First-principles data

* Th2N2Te (I4/mmm): PBEsol static dielectric constant 31
* ScInAl2N4 (I-4), under uniaxial strain of -2.4% in the [001] direction: PBEsol static dielectric constant 11
* ScInN2 (R-3m): PBE static dielectric constant 50
* Al4P3As (Amm2), under biaxial strain of +2% in the (001) plane, other dimensions fixed: PBE static dielectric constant 11
* α-quartz germanium(IV) oxide, under biaxial strain of +3% in the (0001) plane, other dimensions fixed: PBEsol static dielectric constant 6; vs experimental value: unstrained GeO2 (P42/mnm): static permittivity 14.5 (single crystal, in the basal plane, infrared reflectance)
* CdZnSn2O6 (R3): PBEsol (remark: doubtful) static dielectric constant 14
* BaPbTi2O6 (Pmm2): PBE static dielectric constant 44
* silicon(IV) sulfide (P4_2/nmc), cell parameters taken from GeS2: PBE+D3(BJ) static dielectric constant 8
* Mg3CdO4 (Pm-3m), +1% biaxial strain in the (110) plane: PBEsol static dielectric constant 20
* yttrium oxyselenide (P-3m1), under uniaxial strain of -1% in the [0001] direction: PBE static dielectric constant 15
* In5AlP6 (P-4m2), under an applied pressure of 1.5 GPa: PBEsol (remark: doubtful) static dielectric constant 13
* GaAlP2 (P3m1): PBEsol static dielectric constant 12
* Mg2CdZnO4 (P3m1), under an applied pressure of 1.5 GPa: LDA (remark: doubtful) static dielectric constant 8
* sulvanite-type copper tantalum selenide: PBE static dielectric constant 7
* B3 beryllium selenide: revPBE+D3(BJ) static dielectric constant 7
* PbTiO3 (P4mm), +1.2% biaxial strain in the (100) plane: LDA static dielectric constant 145; vs experimental value: unstrained PbTiO3 (P4mm): static permittivity 200 (ceramic, approximate)
* TaSbO5 (Pm): LDA static dielectric constant 23
* sodium antimony hexafluoride (Fm-3m), under uniaxial strain of -0.8% in the [110] direction: PBEsol static dielectric constant 4
* sodium hydride (Fm-3m), under uniaxial strain of +1.2% in the [001] direction: PBE+D3(BJ) static dielectric constant 9
* GaAlB2N4 (Cm), under uniaxial strain of +3% in the [001] direction: PBEsol static dielectric constant 11
* PdF2-type magnesium difluoride: LDA static dielectric constant 9; vs experimental value: MgF2 (P42/mnm): static permittivity 5.1 (hundreds of MHz to tens of GHz)